Simulation summary

Formula & Symmetry & Case & Functional & Calculated smallest direct gap [eV] & measured \\
\hline
WMoTe4 & Cm & sheet, 3 layers & HSEsol & 1.311 & - \\
thortveitite-type In2Ge2O7 & C2/m & (110) surface, 16.0 Å film & PBE & 1.646 & bulk In2Ge2O7 (C2/m): band gap 4.43 eV \\
NaCuO$_2$ & No. 12 & - & PBE+U & 1.010 & - \\
ilmenite MgSnO$_3$ & - & (0001) surface, film 14.3 angstroms in thickness & PBE & 2.879 & - \\
ZnSiN$_2$ & No. 156 & - & PBE & 0.642 & - \\
MnS$_2$ & No. 2 & - & r2SCAN & 0.434 & - \\
WMoO$_6$ & No. 31 & freestanding sheet, thickness of 2 layers & HSE06@PBE & 3.603 & - \\
AlN & F-43m & (110) surface, 15.5 Å film & HSE06 & 4.232 & AlN (F-43m): smallest direct gap 5.93 eV (film, spectroscopic ellipsometry) \\